PET-OMat-S (machine-learned potential) predicts that Br6Cs2NaTi [Fm-3m, cubic] has a ΔHf of -1.68 eV/atom.
DFT (LDA) gives the (100) surface plane of LaNRhSi [P4/nmm, tetragonal] (7.9 Å film) (remark: doubtful: it includes the strain energy of another functional's geometry) a specific surface energy of 1.71 J m⁻².
r²SCAN+D3(BJ)+SOC predicts that the (001) surface plane of AlSe8W4 [F-43m, cubic] (10.1 Å film) has an electron work function of 4.61 eV.
hybrid DFT (HSE06) gives CdMg3S3Se2Zn [Cm, monoclinic] a theoretical band gap of 3.15 eV.
DFT (r2SCAN) gives As2Cd3CsPZn [Fmmm, orthorhombic] an avg. distance from Cd to its 4 NNs of 2.731 angstrom.
DFT (r2SCAN) predicts that a Bi-for-S substitution (site 1 of 3) in AlBeLa3S7 [P6_3, hexagonal] (1 in 28) has an energy of substitution of 4.71 eV.
hybrid DFT (HSE06) gives a neutral Si-on-Mg antisite (4-fold site) in Mg4SnSiO8 [C2/m] (28-atom cell) an average outward displacement of the defect's nearest neighbors of -0.087 angstrom and a greatest distance moved by any host atom of 0.417 angstrom.
DFT (r2SCAN) predicts that an O-for-N substitution (site 2 of 3) in Hf3N7Zr4 [R3, rhombohedral] (1 in 14) has a cell parameter a of 8.530 angstrom, a lattice parameter c of 7.920 angstrom, an average distance from the dopant site to its 6 nearest neighbors of 2.363 angstrom and a volumetric strain based on volume per atom of 0.125 %.
MACE-MPA-0 (machine-learned potential) predicts that the (110) surface plane of Co2ScTi [Fm-3m, cubic] (6.4 Å film) has a specific surface energy of 1.72 J m⁻².
As measured, PtTe2 (1T, P-3m1) has a work function of 4.65 eV (single crystal, (001) face, ultraviolet photoelectron spectroscopy). rVV10 predicts that a 2D sheet of PtTe2 (platinum ditelluride) [P6_3mc, hexagonal] (2 layers) has an electron work function of 4.46 eV.
MACE-MPA-0 (machine-learned potential) predicts that CGe2Si2 [Cm, monoclinic] has a ΔHf of 0.28 eV/atom.
DFT (r2SCAN) predicts that the (10-10) surface plane of PoTi [P6_3/mmc, hexagonal] (12.9 Å film) has a mean NN distance of 2.888 angstrom, a distance between the top and bottom atomic planes of the slab of 13.10 angstrom and a minimum interatomic distance of 2.876 angstrom.
DFT (LDA) gives a neutral Pt vacancy defect in MgPdPt6 [Fm-3m, cubic] (32-atom cell) a mean density of states in a window of roughly ±0.4 eV centred on EF of 1.042 states/eV per atom.
DFT-PBEsol gives a Mg-for-Sc substitution (11-fold site) in Pt2Sc4Zn [R-3m, rhombohedral] (1 in 16) a mean density of states in a window of roughly ±0.4 eV centred on EF of 0.706 states/eV per atom.
AM05 gives Ga substituting for Si (site 3 of 5) in Ge2Si5C [P3m1] (20% Ga) a mean density of states in a window of roughly ±0.4 eV centred on EF of 0.159 states/eV per atom.
DFT-PBEsol predicts that NaLiAl2Se4 [I-4] has a theoretical density of 3.363 g cm⁻³, a mean NN distance of 2.473 angstrom, a cell parameter a of 6.274 angstrom, a lattice parameter c of 10.03 angstrom, an avg. distance from Li to its 4 NNs of 2.636 angstrom and an avg. distance from Na to its 4 NNs of 2.810 angstrom.
DFT (r2SCAN) predicts that the (10-10) surface plane of AgAu2SrZn2 [P-3m1, trigonal] (3.9 Å film) (remark: doubtful) has a mean density of states in a window of roughly ±0.2 eV centred on EF of 0.215 states/eV per atom.
rMS-RPBEl gives the (11-20) surface plane of CY3 [R-3m, rhombohedral] (5.3 Å film) an electron work function of 2.81 eV.
BEEF-vdW gives an Au-for-Ag substitution in AgCuFe2O4 [P-6m2, hexagonal] (1 in 4) (remark: doubtful: it includes the strain energy of another functional's geometry) an energy of substitution of 0.09 eV.
DFT-PBEsol predicts that Ge substituting for Sb (site 2 of 4) in a sheet of In2Sb4Se4Te5 (1 in 8) has a theoretical widest DOS gap near the Fermi level EF of 0.355 eV and a theoretical highest occupied to lowest unoccupied eigenvalue gap of 0.000 eV.
BEEF-vdW predicts that a neutral Pt vacancy defect (site 2 of 3) in Mg2Pt5Sb [Pbam, orthorhombic] (32-atom cell, from the pure elements) (remark: doubtful: it includes the strain energy of another functional's geometry) has an E_form of 0.89 eV.
DFT (r2SCAN) gives a neutral As vacancy defect in AsCuNaRb [P2_1/m, monoclinic] (32-atom cell) a greatest distance moved by any host atom of 0.257 angstrom.
hybrid DFT (HSE06) predicts that the (11-20) surface of BaSrZn2SiSn [P3m1] (8.9 Å film) has a theoretical band gap of 0.66 eV.
DFT-PBEsol predicts that a Cl-for-O substitution (3-fold site) in La2O6PbSn [R3, rhombohedral] (1 in 24) has a theoretical widest DOS gap near the Fermi level EF of 1.777 eV and a theoretical highest occupied to lowest unoccupied eigenvalue gap of 0.000 eV.
optB88-vdW predicts that a neutral Ge vacancy defect (next to 3 Ge and 1 Si) in Ge5Si8Sn [Cm, monoclinic] (42-atom cell) (remark: doubtful: the moment doesn't fit the electron count, so bands are partly filled on this k-mesh) has a net μ_spin per cell of 0.501 Bohr magnetons and a max. atomic spin moment ms of 0.100 Bohr magnetons.
hybrid DFT (HSE06) gives a neutral P vacancy defect in AsB4P2Sb [P-4m2, tetragonal] (32-atom cell) a theoretical highest occupied to lowest unoccupied eigenvalue gap of 0.000 eV.
HSE12s gives the (010) surface plane of wurtzite-derived beryllium silicon nitride (11.5 Å film) a VBM depth below vacuum of 7.29 eV.
DFT-PBEsol gives Al3IrMo3Pt [P3, trigonal] a ΔHf of -0.25 eV/atom.
DFT-PBEsol predicts that Fe3Al [Immm] (remark: doubtful) has a spin polarization near the Fermi level of -18.15 %.
rVV10 gives Sn substituting for Ni in O1-NiO2 [P-3m1] (1 in 9) a theoretical widest DOS gap near the Fermi level EF of 0.630 eV and a theoretical highest occupied to lowest unoccupied eigenvalue gap of 0.630 eV.
DFT-PBEsol gives the (010) surface plane of CaO2 (calcium peroxide) [C2/c, monoclinic] (8.9 Å film) a specific surface energy of 1.36 J m⁻².
r²SCAN+rVV10 gives Pt3Ir2Al [Cmmm] (remark: doubtful: it includes the strain energy of another functional's geometry) a ΔHf of -0.27 eV/atom.